Formula, Space group, Case, Method, Mean atomic volume [Å^3/atom], experiment
defect chalcopyrite Ga2ZnS4, I-4, -, LDA, 19.8, -
wurtzite AlN, P63mc, -1.5% biaxial strain in the (0001) plane, MEAM (force field), 10.3, unstrained AlN (P63mc): volume 10.43 Å³/atom (diffraction)
WTa2N3, P-62m, -, MACE-MPA-0 (machine-learned potential), 11.0, -
rock-salt TaC, Fm-3m, at 2 GPa, PBE, 11.1, TaC (Fm-3m) at ambient pressure: volume 11.04 Å³/atom (diffraction)
PtLi, P-6m2, -, PBEsol, 13.4, volume 13.62 Å³/atom (diffraction)
ZrCO4, I4_1/amd, -, PBEsol, 9.3, -
InNa, Fd-3m, -, MACE-MPA-0 (machine-learned potential), 25.9, volume 24.63 Å³/atom (diffraction)
AlTa2Ti, P4/mmm, -, PET-OMAD-S (machine-learned potential), 16.8, -
RuO2, P42/mnm, +2.25% uniaxial strain along [110], r²SCAN, 10.5, unstrained RuO2 (P42/mnm): volume 10.45 Å³/atom (diffraction)
θ-TaN, -, "ε_[0001] = +1.5%, uniaxial", r2SCAN+SOC, 10.9, unstrained TaN (P-6m2): volume 10.78 Å³/atom (diffraction)
wurtzite SiC, -, under biaxial strain of -1% in the (10-10) plane, PBEsol, 10.2, unstrained SiC (P63mc): volume 10.34 Å³/atom (diffraction)
fluorite-type SnO2, -, -, PBEsol, 11.0, SnO2 (P42/mnm): volume 11.92 Å³/atom (diffraction)
fluorite-type LaH2, Fm-3m, -, r²SCAN, 15.2, volume 15.09 Å³/atom (diffraction)
rhombohedral KNbO3, R3m, at 2 GPa, optB88-vdW, 13.1, KNbO3 (P4mm) at ambient pressure: volume 12.98 Å³/atom (diffraction)
gamma-MoC, -, at p = 10 GPa, PBE, 10.1, -
Al3CuPt, P3m1, -, LDA, 15.1, -
cubic BaF2, -, at p = 2.5 GPa, LAK, 19.3, BaF2 (Fm-3m) at ambient pressure: volume 19.86 Å³/atom (diffraction)
naquite (FeSi), -, at p = 4.5 GPa, PET-OMAD-S (machine-learned potential), 10.5, -
α-GeTe, R3m, under biaxial strain of -1% in the (0001) plane, rSCAN, 27.9, unstrained GeTe (Fm-3m): volume 27.27 Å³/atom (diffraction)
Ti3YN4, Pm-3m, -, PET-OMAD-S (machine-learned potential), 10.6, -
RhAl, P63/mmc, -, PW91, 14.3, -
Al4PN3, P-43m, -, PBEsol, 12.6, -
NiHfGe, F-43m, under biaxial strain of -1.2% in the (001) plane, r²SCAN, 16.2, -
rock salt NaF, Fm-3m, -, LDA, 11.2, "volume 12.49 Å³/atom (341 K, diffraction)"